Computed values

Stillinger-Weber (force field) run on CdHgS2 (space group R3m), +1% uniaxial strain along [11-20], other dimensions held (remark: without LO-TO splitting) finished: highest Γ-point phonon frequency = 367 cm-1
r2SCAN run on MoSe2, sheet, +1% biaxial strain in its plane (remark: without LO-TO splitting) finished: highest Γ-point phonon frequency = 350 cm-1
PBEsol run on SrAg2Si2 (space group I4/mmm) (remark: without LO-TO splitting) finished: highest Γ-point phonon frequency = 406 cm-1
LDA run on Ca3CS (space group Pm-3m) (remark: without LO-TO splitting) finished: highest Γ-point phonon frequency = 415 cm-1
LDA run on L12 CuNi3 (remark: without LO-TO splitting) finished: highest Γ-point phonon frequency = 307 cm-1
PBE run on PbZnSeTe (space group R3m) (remark: without LO-TO splitting) finished: highest Γ-point phonon frequency = 185 cm-1
LDA run on MgGeN2 (magnesium germanium nitride) (space group R3m), +1% biaxial strain parallel to (0001) (remark: doubtful; without LO-TO splitting) finished: highest Γ-point phonon frequency = 827 cm-1
PBEsol run on RbKAl2F8 (space group Cmmm) (remark: without LO-TO splitting) finished: highest Γ-point phonon frequency = 653 cm-1
PBE run on BaFCl (space group F-43m) (remark: without LO-TO splitting) finished: highest Γ-point phonon frequency = 192 cm-1
MACE-MPA-0 (machine-learned potential) run on ScAlO3 (scandium orthoaluminate) (space group P4/mbm) (remark: without LO-TO splitting) finished: highest Γ-point phonon frequency = 852 cm-1
LDA run on B1 zirconium(IV) carbide, +4.5% strain along [001], no Poisson relaxation (remark: without LO-TO splitting) finished: highest Γ-point phonon frequency = 451 cm-1 [experimental value: unstrained ZrC (Fm-3m): zone-centre TO phonon = 13 THz, or 434 cm⁻¹ (zone-centre optical mode, TO and LO not distinguished)]
MACE-MPA-0 (machine-learned potential) run on dhcp metallic silver (remark: without LO-TO splitting) finished: highest Γ-point phonon frequency = 146 cm-1
PET-OMat-S (machine-learned potential) run on Ru2PdNiSi8 (space group P2/m) (remark: without LO-TO splitting) finished: highest Γ-point phonon frequency = 363 cm-1
LDA run on ScGa2AlSe6 (space group R3) (remark: without LO-TO splitting) finished: highest Γ-point phonon frequency = 295 cm-1
PET-MAD-S 1.6 (machine-learned potential) run on B2 AuZn (space group Pm-3m), +2% biaxial strain in the (001) plane, other dimensions held (remark: without LO-TO splitting) finished: highest Γ-point phonon frequency = 115 cm-1
PBE run on LiCuS (space group P6_3/mmc), +2% biaxial strain parallel to (0001) (remark: without LO-TO splitting) finished: highest Γ-point phonon frequency = 342 cm-1
r2SCAN run on Ba2AgSb (space group Fm-3m), +1% biaxial strain parallel to (110) (remark: without LO-TO splitting) finished: highest Γ-point phonon frequency = 92 cm-1
PBE run on CdMgS2 (space group P3m1) (remark: without LO-TO splitting) finished: highest Γ-point phonon frequency = 316 cm-1
CHGNet 0.3.0+D3(BJ) (machine-learned potential) run on InTe (space group R3m) (remark: doubtful: it relaxed to a cell whose proportions differ from the given one's by over 8%; without LO-TO splitting) finished: highest Γ-point phonon frequency = 176 cm-1
MACE-MPA-0+D3(BJ) (machine-learned potential) run on InGaS2 (space group P-6m2), +3% biaxial strain in the (0001) plane (remark: without LO-TO splitting) finished: highest Γ-point phonon frequency = 304 cm-1
PET-OMat-S (machine-learned potential) run on In2GaAsSb2 (space group Imm2), +3.6% biaxial strain parallel to (010), zero out-of-plane strain (remark: without LO-TO splitting) finished: highest Γ-point phonon frequency = 185 cm-1
MACE-MPA-0 (machine-learned potential) run on hexagonal Gd2O3 (space group P-3m1) (remark: without LO-TO splitting) finished: highest Γ-point phonon frequency = 451 cm-1 [experimental value: Gd2O3 (Ia-3): highest zone-centre phonon = 569 cm⁻¹ (powder, Raman)]
PBEsol run on ordered Sn0.5Si0.5C (space group P-4m2), +3% biaxial strain parallel to (110), zero out-of-plane strain (remark: without LO-TO splitting) finished: highest Γ-point phonon frequency = 657 cm-1
SevenNet-0 (machine-learned potential) run on Hf2TiC2O (space group I4/mmm) (remark: without LO-TO splitting) finished: highest Γ-point phonon frequency = 594 cm-1